Computed values

Task: estimate the DFT (r2SCAN) result for Au4PtY5 (110) (P4/mmm) (10.0 Å film).
Answer: theoretical E_g 0.00 eV

Task: estimate the DFT (r2SCAN) result for CuBa2ZnO4 (P4/mmm).
Answer: theoretical E_g 0.00 eV

Q: What does hybrid DFT (HSE06) give for AlNiGe (110) (F-43m) (3.9 Å film)?
A: The theoretical E_g is 0.00 eV.

Q: What does DFT (r2SCAN) give for Cs3InF4 (R3m)?
A: The theoretical E_g is 3.63 eV.

Task: estimate the DFT (r2SCAN) result for the (010) surface of VNi2Ge (P21/m) (3.8 Å film).
Answer: theoretical E_g 0.00 eV

Task: estimate the hybrid DFT (HSE06) result for BaPd5Ga2 (Immm).
Answer: theoretical E_g 0.00 eV

Q: What does SCAN+rVV10 give for ScSbO4 (P21/c)?
A: The theoretical E_g is 2.92 eV.

In the lab, ZnCu2GeS2Se2 (alloy, I-4) shows a band gap of 1.69 eV (film, external quantum efficiency edge).
Q: What does HSE12s give for ZnCu2GeS2Se2 (Pmn21)?
A: The theoretical E_g is 1.72 eV.

Q: What does hybrid DFT (HSE06) give for In4Au5Co (010) (Cm) (8.8 Å film)?
A: The theoretical E_g is 0.00 eV.

Q: What does SCAN+rVV10 give for Ru6Pt (R-3m)?
A: The theoretical E_g is 0.00 eV.

Q: What does HISS give for Sn2AgAs3 (010) (Cc) (6.4 Å film) (remark: doubtful: the gap is so narrow that the bands may be crossed or inverted)?
A: The theoretical E_g is 0.11 eV.

Q: What does HSE03+SOC give for NiSbAs (010) (Pmn21) (9.8 Å film)?
A: The theoretical E_g is 0.00 eV.

Measurements on Fe2TiSi (full Heusler L2_1, Fm-3m) find a band gap of 0.4 eV (film, 300 K, optical absorption).
Task: estimate the HISS+SOC result for L21 Fe2TiSi.
Answer: theoretical E_g 2.31 eV

Q: What does hybrid DFT (HSE06) give for Pd4Mo4V3Ti (I4mm)?
A: The theoretical E_g is 0.00 eV.

Task: estimate the GLLB-SC result for rubidium silicofluoride (Fm-3m).
Answer: theoretical E_g 13.52 eV

Q: What does HSE06+D3 give for Ga2Se5 (C2/m)?
A: The theoretical E_g is 1.97 eV.